the Ni-Pt compound Ni₂Pt (P-3m1) was studied in WC, where its magnetization M equals 0.52 Bohr magnetons per atom.
Within HSE06, rubidium barium iridium oxide (Rb₂BaIrO₄) (P-4m2) is found to have a magnetization M of 0.00 Bohr magnetons per atom.
the Mn-Ni-Cd compound MnNi₆Cd (P-6m2) was studied in GGA-PBEsol, where its magnetization M equals 0.73 Bohr magnetons per atom.
Within PBEsol+SOC, strontium chromium tantalum oxide (Sr₂CrTaO₆) (P4/mbm) (FM spin arrangement) is found to have a magnetization M of 0.29 Bohr magnetons per atom.
Within SOGGA11, the Fe-Al-Sn compound FeAlSn (I4mm) (+1.5% (001) biaxial strain) is found to have a magnetization M of 0.33 Bohr magnetons per atom.
Within r²SCAN, potassium chromium oxide (K₃CrO₄) (I-42m) is found to have a magnetization M of 0.12 Bohr magnetons per atom.
Fe6O (P-31m) was studied in TM, where its magnetization M equals 2.35 Bohr magnetons per atom.
Within r²SCAN, MnCo3 (P63/mmc) is found to have a magnetization M of 2.20 Bohr magnetons per atom. In experiments on Co0.75Mn0.25 (alloy, Fm-3m), the saturation moment per atom is 0.5 μB (magnetisation).